Task: estimate the PBEsol result for cubic Ca4Te3Se in #221.
Answer: a-axis length 6.204 Å

Q: What does r2SCAN give for MnP-type palladium monogermanide in #62?
A: The a-axis length is 5.739 Å, the b lattice parameter is 3.588 Å and the lattice parameter c is 6.271 Å.
Measurements on it find a = 5.782, b = 3.481, c = 6.259 Å (diffraction, on the paper's own axes).

Q: What does PBE give for rhombohedral Sc4IrCuAl2 in #166 (biaxially strained by +0.5% in the (0001) plane ({111} in cubic notation))?
A: The a-axis length is 4.713 Å and the lattice parameter c is 22.92 Å.

Q: What does rev-vdW-DF2 give for monoclinic Sc4SeTe5 in #8?
A: The a-axis length is 14.76 Å, the b lattice parameter is 3.858 Å, the lattice parameter c is 10.00 Å, the ρ is 5.277 g/cc, the average nearest-neighbor distance ⟨d_NN⟩ is 2.798 Å and the β (conventional cell) is 97.62 degrees.

Q: What does r2SCAN give for As substituting for Ge (site 1 of 2) in Ti2GeSi3 in P2 (1 in 6)?
A: The a-axis length is 4.833 Å, the b lattice parameter is 8.334 Å, the lattice parameter c is 4.921 Å, the doped-site bond distance d_avg, averaged over the 10 nearest neighbours is 2.713 Å and the volume change per atom is -0.070 %.

Task: estimate the PBEsol result for LiNO3 in R-3c.
Answer: a-axis length 4.689 Å and lattice parameter c 14.88 Å
When LiNO3 (R-3c) is measured, a = 4.692, c = 15.215 Å (single crystal, single-crystal X-ray diffraction).

Q: What does PBEsol give for tetragonal gallium monoselenide (GaSe) in #140?
A: The a-axis length is 7.579 Å, the lattice parameter c is 6.192 Å, the ρ is 5.553 g/cc, the average nearest-neighbor distance ⟨d_NN⟩ is 2.598 Å and the avg. distance from Ga to its 4 NNs is 2.789 Å.
In the lab, GaSe (phase not stated) shows a density of 5.03 g/cm³ (298 K).

Task: estimate the r2SCAN result for trigonal PbGeSi4 in #156.
Answer: a-axis length 4.037 Å and lattice parameter c 9.948 Å

Task: estimate the r2SCAN result for O'3-sodium nickel dioxide in #12.
Answer: a-axis length 5.326 Å, b lattice parameter 2.828 Å, lattice parameter c 5.538 Å, ρ 4.843 g/cc, average nearest-neighbor distance ⟨d_NN⟩ 2.001 Å and β (conventional cell) 110.8 degrees
In the lab, it shows a = 5.319, b = 2.845, c = 5.583 Å (Rietveld refinement of powder X-ray and neutron diffraction, on the paper's own axes) and a density of 4.72 g/cm³ (monoclinic low-temperature form).

Q: What does PBE+D3(BJ) give for trigonal In4TeSe2S in #156?
A: The a-axis length is 4.074 Å and the lattice parameter c is 16.74 Å.

Q: What does PBEsol give for N substituting for O (site 5 of 6) in HfZr3O8 in Pmm2 (1 in 16)?
A: The a-axis length is 3.617 Å, the b lattice parameter is 7.175 Å, the lattice parameter c is 5.125 Å, the doped-site bond distance d_avg, averaged over the 2 nearest neighbours is 2.080 Å and the volume change per atom is 0.595 %.

Q: What does PBEsol give for niobium replacing tantalum (site 1 of 2) in monoclinic LaYTa2O8 in #3 (site fraction 1/4)?
A: The a-axis length is 5.195 Å, the b lattice parameter is 5.546 Å, the lattice parameter c is 5.379 Å, the doped-site bond distance d_avg, averaged over the 6 nearest neighbours is 2.024 Å and the volume change per atom is -0.189 %.

Task: estimate the PBEsol result for hexagonal Na2Be3S4 in #187.
Answer: a-axis length 6.959 Å and lattice parameter c 4.278 Å

Q: What does r2SCAN give for orthorhombic TaNb3N4 in #25?
A: The a-axis length is 2.966 Å, the b lattice parameter is 5.592 Å and the lattice parameter c is 5.137 Å.

Q: What does PBE+D3(BJ) give for monoclinic HfSnSe2Te2 in #6?
A: The a-axis length is 6.465 Å, the b lattice parameter is 3.801 Å, the lattice parameter c is 6.959 Å, the ρ is 6.898 g/cc, the average nearest-neighbor distance ⟨d_NN⟩ is 2.744 Å and the β (conventional cell) is 90.61 degrees.

Task: estimate the PBEsol result for orthorhombic WPSb in #36.
Answer: a-axis length 3.266 Å, b lattice parameter 12.07 Å, lattice parameter c 5.474 Å, ρ 10.36 g/cc, average nearest-neighbor distance ⟨d_NN⟩ 2.476 Å and shortest interatomic distance d_min 2.461 Å

Task: estimate the LDA result for face-centered cubic elemental ruthenium.
Answer: a-axis length 3.746 Å

Q: What does PBEsol give for bismuth replacing germanium in tetragonal CeCu2Ge2 in #139 (doped with 10% bismuth)?
A: The a-axis length is 4.138 Å, the lattice parameter c is 10.18 Å, the doped-site bond distance d_avg, averaged over the 5 nearest neighbours is 2.678 Å and the volume change per atom is 3.471 %.

Q: What does r2SCAN+rVV10 give for Te substituting for Br in TiOBr in Pmmn (12.5% Te)?
A: The a-axis length is 3.384 Å, the b lattice parameter is 4.007 Å, the lattice parameter c is 8.166 Å, the doped-site bond distance d_avg, averaged over the 2 nearest neighbours is 2.627 Å and the volume change per atom is 3.299 %.

Q: What does PBEsol give for O substituting for N (site 4 of 4) in Hf3Zr3N4 in Cm (12.5% O)?
A: The a-axis length is 15.65 Å, the b lattice parameter is 3.215 Å, the lattice parameter c is 5.566 Å, the doped-site bond distance d_avg, averaged over the 6 nearest neighbours is 2.307 Å and the volume change per atom is 0.121 %.

Q: What does r2SCAN give for aluminum replacing silicon in rutile-type silicon(IV) oxide (site fraction 1/8)?
A: The a-axis length is 4.205 Å, the lattice parameter c is 2.691 Å, the doped-site bond distance d_avg, averaged over the 6 nearest neighbours is 1.853 Å and the volume change per atom is 1.728 %.

Q: What does PBE give for orthorhombic CdZnSb4 in #22?
A: The a-axis length is 4.974 Å, the b lattice parameter is 11.96 Å, the lattice parameter c is 12.35 Å, the ρ is 6.010 g/cc, the average nearest-neighbor distance ⟨d_NN⟩ is 2.802 Å and the shortest interatomic distance d_min is 2.771 Å.

Task: estimate the r2SCAN result for trigonal Zn2SSe in #156.
Answer: a-axis length 3.907 Å and lattice parameter c 19.18 Å

Q: What does PBE+D3(BJ) give for iron replacing molybdenum (site 2 of 4) in trigonal Mo4S3Se2Te3 in #156 (site fraction 1/12)?
A: The a-axis length is 3.297 Å, the lattice parameter c is 25.55 Å, the doped-site bond distance d_avg, averaged over the 6 nearest neighbours is 2.523 Å and the volume change per atom is -0.503 %.

Task: estimate the PBE result for hcp Au in P63/mmc.
Answer: a-axis length 2.910 Å and lattice parameter c 4.903 Å
Experimentally, it has a = 2.9, c = 4.88 Å (diffraction).

Task: estimate the PBEsol result for cubic BeFeNiSi in #216.
Answer: a-axis length 5.348 Å, ρ 6.584 g/cc, average nearest-neighbor distance ⟨d_NN⟩ 2.316 Å and shortest interatomic distance d_min 2.316 Å

Task: estimate the PBEsol result for zirconium replacing hafnium in tetragonal HfTiN2 in #123 (doped with 12.5% zirconium).
Answer: a-axis length 3.097 Å, lattice parameter c 4.371 Å, doped-site bond distance d_avg, averaged over the 6 nearest neighbours 2.211 Å and volume change per atom 0.317 %

Task: estimate the PBEsol result for arsenic replacing sulfur (7-fold site) in hexagonal K6ZnS4 in #186 (doped with 6.25% arsenic).
Answer: a-axis length 9.691 Å, lattice parameter c 7.613 Å, ⟨d_NN⟩ at the dopant site 2.470 Å and volume change per atom 1.156 %

Task: estimate the r2SCAN result for TaWMoN3 in R3.
Answer: a-axis length 5.017 Å and lattice parameter c 8.587 Å

Q: What does r2SCAN give for lead replacing gallium (site 1 of 4) in monoclinic Ga4AlP4As in #8 (site fraction 1/12)?
A: The a-axis length is 6.806 Å, the b lattice parameter is 3.929 Å, the lattice parameter c is 16.15 Å, the doped-site bond distance d_avg, averaged over the 4 nearest neighbours is 2.672 Å and the volume change per atom is 3.050 %.

Task: estimate the PBEsol result for N substituting for O (next to 3 Cd and 1 Zn) in CdZnO2 in P3m1 (under -2.4% of biaxial strain in the (0001) plane (on the ordered crystal's own axes), 5.56% N).
Answer: a-axis length 3.292 Å, lattice parameter c 5.772 Å, doped-site bond distance d_avg, averaged over the 4 nearest neighbours 2.082 Å and volume change per atom 0.233 %

Q: What does PBEsol give for niobium replacing tungsten in orthorhombic tungstia (WO3) in #63 (doped with 25% niobium)?
A: The a-axis length is 5.471 Å, the b lattice parameter is 5.477 Å, the lattice parameter c is 7.585 Å, the doped-site bond distance d_avg, averaged over the 6 nearest neighbours is 1.968 Å and the volume change per atom is 1.684 %.